compound & symmetry & system & measured & functional & remark & result \\
\hline
SrCaAuZn & Amm2 & (010) facet, d_slab = 8.6 Å & - & DFT (r2SCAN) & - & E_surf 0.68 J m⁻² \\
Cd3HgTe4 & I-42m & Bi_Te, substitution level 1/16 & Cd0.75Hg0.25Te (alloy, F-43m): optical gap = 1.03 eV (film, electrodeposited, annealed at 300 C, optical absorption) & DD-RSH-CAM & doubtful & theoretical widest band gap in the vicinity of the Fermi level 0.502 eV; net spin magnetisation per cell 1 Bohr magnetons \\
Sc4IrNiCu2 & R-3m & Pt_Ni, substitution level 1/4 & - & DFT (r2SCAN) & - & DOS within ~0.4 eV of EF 0.619 states/eV per atom \\
Li3PS4 & Pmn21 & Cl substituting for S (site 1 of 3), 1 in 16 & - & PBEsol+D3(BJ) & - & theoretical highest occupied to lowest unoccupied eigenvalue gap 0.579 eV \\
WCr4 & I4/m & (110) facet, d_slab = 9.2 Å & - & DFT (PBEsol) & - & work function 3.94 eV \\
Hf3PtSe8 & P-3m1 & neutral Hf_i, calculated in a cell of 36 atoms & - & rVV10 & - & DOS within ~0.4 eV of EF 0.276 states/eV per atom \\
Bi2InO4F & C2/m & neutral O_i, calculated in a cell of 24 atoms & - & DFT-LDA & - & theoretical widest band gap in the vicinity of the Fermi level 2.079 eV; theoretical highest occupied to lowest unoccupied eigenvalue gap 2.079 eV \\
ScZrP2 & P4/mmm & B_P (next to 2 Sc and 4 Zr), substitution level 1/16 & - & r2SCAN+SOC & - & DOS within ~0.4 eV of EF 0.286 states/eV per atom \\
Ta2RhAl3 & P63/mmc & - & - & DFT (r2SCAN) & - & DOS within ~0.4 eV of EF 0.560 states/eV per atom \\
Ti5Ru2C3 & R-3m & neutral B_i, 40-atom host supercell, chemical potentials taken from the elemental phases & - & DFT (PBEsol) & - & formation enthalpy -0.39 eV \\
SrCo2Ga5 & Immm & neutral Co-on-Ga antisite (8-fold site), 32-atom cell & - & DFT (PBEsol) & - & DOS within ~0.4 eV of EF 0.677 states/eV per atom; spin polarization near the Fermi level -11.05 %; net spin magnetisation per cell 2.428 Bohr magnetons; maximum site-projected spin moment 1.381 Bohr magnetons \\
FeCoPt & P-6m2 & (11-20) facet, d_slab = 6.1 Å & - & PBEsol+DMFT & - & largest long-lived d-shell local moment in the paramagnetic state 2.808 Bohr magnetons; maximum equal-time d-shell moment 2.948 Bohr magnetons \\
Pt5Se8Te2 & P-1 & Cl_Se (site 1 of 4), substitution level 1/16 & - & r2SCAN+D3(BJ) & - & substitutional energy 0.34 eV \\
NaCN4H3O & Pmma & freestanding sheet, 2 layers thick & - & rev-vdW-DF2 & doubtful & average electron effective mass 4.78 m0 \\
SrCaNb2O6 & I-42m & (100) facet, d_slab = 5.6 Å & - & HSE12s & - & theoretical bandgap 0.00 eV \\
dirhodium trioxide & Pbcn & (100) facet, d_slab = 3.6 Å & - & rev-vdW-DF2 & - & electron affinity (EA) 4.60 eV \\
ZnSn2Bi & R3m & (11-20) facet, d_slab = 8.7 Å & - & TASK & doubtful & DOS within ~0.2 eV of EF 0.378 states/eV per atom \\
Rb2RhF6 & P-3m1 & (11-20) facet, d_slab = 8.8 Å & - & DFT (r2SCAN) & - & electron affinity (EA) 6.22 eV \\
Y8CuAu5Zn2 & I4/mmm & - & - & hybrid DFT (HSE06) & - & DOS within ~0.4 eV of EF 0.485 states/eV per atom \\
Ge2SSe & P21/c & - & Ge2SSe (alloy, Pnma): band gap = 1.38 eV (polarised absorption and photoreflectance) & GW (G0W0@r2SCAN) & - & theoretical bandgap 1.26 eV \\
In4Bi3 & R-3 & neutral Bi_In (site 1 of 3), calculated in a cell of 28 atoms & - & hybrid DFT (HSE06) & - & DOS within ~0.4 eV of EF 0.428 states/eV per atom \\
Ta3Mo4Cr & P4/mmm & Fe_Cr, substitution level 1/4 & - & SevenNet-l3i5 (machine-learned potential) & - & substitutional energy 0.01 eV \\
MgB$_4$ (magnesium tetraboride) & Pnma & Zn at the B position (5-fold site), 1 in 32 & - & hybrid DFT (HSE06) & - & theoretical widest band gap in the vicinity of the Fermi level 0.346 eV; theoretical highest occupied to lowest unoccupied eigenvalue gap 0.000 eV \\
Hf6NO & R-3 & - & - & hybrid DFT (HSE06) & - & DOS within ~0.4 eV of EF 0.342 states/eV per atom \\